Mg3Zn5S7Se in P3m1 | PW91 | calculated lowest direct bandgap 1.775 eV
CrMn2GaN in P4/mmm, -3% biaxial strain in the (001) plane, other dimensions held | DFT-LDA (remark: doubtful) | ΔE vs. the undeformed cell 42.24 meV atom⁻¹
Mo5B2Si in I4/mcm, tetragonal, +2.4% biaxial strain in the (001) plane | GGA-PBE | average DOS within approximately ±0.4 eV of the Fermi level 0.648 states/eV per atom
ilmenite-type MgSnO3 | GGA-PBE | CBM effective mass 0.28 m₀
GaAlO3 in R32, rhombohedral, -1.2% biaxial strain in the (10-10) plane | MACE-MPA-0 (machine-learned potential) | ΔE vs. the undeformed cell 3.431 meV atom⁻¹ | average in-plane normal stress (+ tensile, − compressive) -5.009 GPa
Co in Im-3m | r²SCAN | magnetization M 1.92 μ_B/atom [expt.: saturation moment per atom 1.41 μB (bcc)]
Fe13Mn3 in P4/mmm, tetragonal | GGA-PBEsol | ρ_calc 8.600 g/cm³ | average nearest-neighbor distance 2.405 Å | a-axis lattice constant 5.577 Å | c-axis lattice parameter 5.530 Å | mean bond length between the Mn site and its 8 nearest neighbours 2.406 Å
BaPbZr2O6 in P4/mmm, +1.5% uniaxial strain along [110] | GGA-PBE | CBM effective mass 0.47 m₀
In2BAlN4 in I-4, -1% biaxial strain in the (001) plane | r²SCAN | ΔE vs. the undeformed cell 1.860 meV atom⁻¹ | average in-plane normal stress (+ tensile, − compressive) -2.712 GPa
WTi2VSi4 in Pmm2, orthorhombic, -2.25% biaxial strain in the (001) plane | AM05 | calculated energy gap 0.00 eV
SiCO4 in Cmmm, orthorhombic, at 1 GPa | HSE06@PBE | calculated lowest direct bandgap 4.452 eV
rock salt ZnS | GGA-PBE | energy difference ΔE with respect to the P3m1 phase 318.1 meV atom⁻¹
Cd3Hg3S4Se2 in Cm, monoclinic, -1.6% uniaxial strain along [100] | Stillinger-Weber (force field) | mean atomic volume 25.7 Å³/atom
Ca2TiGeN4 in I-4, tetragonal, -3% biaxial strain in the (001) plane | GGA-PBEsol | mean atomic volume 13.9 Å³/atom
CoPd3Cu2Sn6 in P-3m1, trigonal | MACE-MPA-0 (machine-learned potential) | mean atomic volume 19.7 Å³/atom
ordered In0.5Ga0.5As in R-3m, rhombohedral | r²SCAN | ρ_calc 6.642 g/cm³ | average nearest-neighbor distance 2.717 Å | a-axis lattice constant 3.894 Å | c-axis lattice parameter 19.09 Å | mean bond length between the As site and its 6 nearest neighbours 2.757 Å
NbSiC2 in R3m, rhombohedral | GGA-PBE | mean atomic volume 12.4 Å³/atom
Cu3AsS4 in Pmn21 | PET-MAD-S 1.6 (machine-learned potential) | E_form -0.31 eV per atom [expt.: formation enthalpy -172.2 kJ/mol (powder, 298 K, EMF)]
Sr2CrFeO5 in Fmm2, orthorhombic | PBE+U | max. atomic spin moment ms 4.190 Bohr magnetons
MnTe in P63/mmc, +1% biaxial strain in the (11-20) plane | DFT-LDA (remark: doubtful) | average DOS within approximately ±0.2 eV of the Fermi level 0.211 states/eV per atom
Fe2Pd in I4/mmm, tetragonal | WC | magnetization M 1.89 μ_B/atom
GeSb2S2Te2 in R3m, rhombohedral, +3% biaxial strain in the (0001) plane | r2SCAN+rVV10 (remark: without LO-TO splitting) | highest optical phonon frequency at Γ 226 cm⁻¹
ordered Mg0.5Zn0.5O in P3m1, trigonal, +1.5% biaxial strain in the (0001) plane | SevenNet-l3i5 (machine-learned potential) | mean atomic volume 12.5 Å³/atom
NbP in I41md, tetragonal | revTPSS (remark: doubtful: it includes the strain energy of another functional's geometry) | E_form -1.07 eV per atom